crystal & space group & case & theory & remark & result & experiment \\
\hline
B2 YRh & - & - & r2SCAN & - & heat of formation -0.9 eV/atom & formation enthalpy = -152 kJ/mol (298 K, high temperature calorimetry) \\
InAuPdSn & P3m1 & - & PET-MAD-S 1.6 (machine-learned potential) & - & elastic modulus C$_{44}$ 44.30 GPa; Poisson's ratio (Voigt–Reuss–Hill average) 0.379 & - \\
β1-Cu3Al & Fm-3m & +2.4% biaxial strain in the (001) plane & EAM (force field) & - & average volume per atom 12 Å³/atom & - \\
KYS$_{2}$ & R$\bar{3}$m, no. 166 & - & PBEsol & - & lattice constant a 3.995 angstrom; cell parameter along the c axis 21.76 angstrom; volumetric mass density 3.183 g/cm³; mean nearest-neighbour distance 2.841 angstrom & a = 4.022 Å (α-NaFeO2 type, X-ray diffraction) \\
magnesium aluminate spinel & - & -3% [001] uniaxial strain & PBE+D3(BJ) & - & effective mass of electrons 0.38 m₀ & - \\
Al2PSb & P3m1 & at 1 GPa & PBEsol & - & lowest zone-centre optic mode frequency (negative when imaginary) 60.60 1/cm & - \\
RuPtAgGa & F-43m & - & PET-OMAD-S (machine-learned potential) & without LO-TO splitting & highest optical phonon frequency at Γ 218 1/cm & - \\
Sr4TeS3 & Pm-3m & - & PET-OMAD-S (machine-learned potential) & - & B$_{0}$ 46 GPa & - \\
Sc$_{2}$GaN$_{3}$ & I4/mmm, no. 139 & - & PBEsol & - & average volume per atom 11 Å³/atom & - \\
ordered Ga$_{0.5}$Al$_{0.5}$P$_{0.5}$Sb$_{0.5}$ & P3m1, no. 156 & - & PBEsol & doubtful: the gap is so narrow that the bands may be inverted & effective mass of electrons 0.19 m₀ & - \\
CuAu-ordered In$_{0.5}$Ga$_{0.5}$P & - & - & PBEsol & - & effective mass of electrons 0.08 m₀ & In0.5Ga0.5P (alloy, F-43m): electron mass = 0.092 m_e (film, optically detected cyclotron resonance) \\
Cu & Fm-3m & - & PBE & - & average volume per atom 12 Å³/atom & volume = 11.83 Å³/atom (diffraction) \\